Computed values

We ran PET-OMat-S (machine-learned potential) on orthorhombic Pt2Fe9Ge in Cmmm (remark: without LO-TO splitting) and found that its highest optical phonon frequency at Γ is 270 cm⁻¹.
When MnFe6Co in I4/mmm is calculated with LDA, the theoretical bandgap is 0.00 eV.
We ran r²SCAN on delafossite TaCuN2 (under biaxial strain of -1.6% in the (10-10) plane) and found that its volume per atom is 12.1 Å3/atom. Measurements on unstrained TaCuN2 (R-3m) find a volume of 12.38 Å³/atom (293 K, diffraction).
We ran r²SCAN on RuCu9Al2 in P-3m1 (at 10 GPa) and found that its volume per atom is 11.5 Å3/atom.
We ran PBEsol+D3 on orthorhombic LiS2O2Cl in Imm2 and found that its formation enthalpy is 0.09 eV per atom.
We ran r²SCAN on stannite Cu2MnSnSe4 in I-42m and found that its DOS near E_F (about ±0.2 eV) is 0.034 states/eV per atom, its degree of spin polarisation around E_F is 19.44 % and its maximum spin magnetic moment on a single atom is 4.347 Bohr magnetons.
We ran PBE on monoclinic Y2Cl3 in C2/m and found that its theoretical minimum vertical band gap is 0.798 eV. In the lab, it shows an optical gap of 1.14 eV (at room temperature, from optical reflectance, on a pressed powder).
When orthorhombic Cd2SSe in I212121 (under biaxial strain of -1% in the (001) plane) is calculated with r²SCAN, the d_max from S to its first coordination shell is 2.557 Å and the ε_zz (z normal to the (001) plane) is 1.466 %.
When cubic Ta2LiCsO6 in Fm-3m is calculated with MACE-MPA-0 (machine-learned potential) (remark: without LO-TO splitting), the highest optical phonon frequency at Γ is 838 cm⁻¹.
When MoSi2-type CuHf2 in I4/mmm ((001) in-plane biaxial strain of +1.6%, no out-of-plane cell relaxation) is calculated with PBEsol, the lowest Γ-point phonon frequency excluding acoustic modes (imaginary reported as negative) is 121.5 cm⁻¹.
When tetragonal Ge5SiN8 in I-4 is calculated with PBE (remark: doubtful: it includes the strain energy of another functional's geometry), the formation enthalpy is -0.16 eV per atom.
When KLaSn2O6 in P4/mmm (+0.5% biaxial strain in the (110) plane) is calculated with BLYP+D3(BJ), the volume per atom is 14.1 Å3/atom.
When orthorhombic InScYN3 in Imm2 is calculated with r²SCAN (remark: doubtful), the hole conductivity effective mass (directional harmonic mean) is 0.626 m_0.
We ran revPBE+D3(BJ) on InTe in P63/mmc and found that its theoretical minimum vertical band gap is 0.431 eV. In the lab, InTe (P63/mmc) shows a band gap of 1.8 eV (film, 2 layers, scanning tunnelling spectroscopy).
When cubic perovskite ZnKF3 (-0.8% uniaxial strain parallel to [001]) is calculated with PBE, the ε(0) is 10.5. Measurements on unstrained ZnKF3 (Pm-3m) find a static permittivity of 8.6 (single crystal, infrared reflectivity at room temperature).
We ran PBE on cubic AgNiPd2 in F-43m (at 10 GPa) and found that its a is 6.095 Å, its calculated density is 11.13 g/cm^3, its average nearest-neighbor distance ⟨d_NN⟩ is 2.639 Å and its average Pd-site bond length (8 nearest neighbors) is 2.639 Å.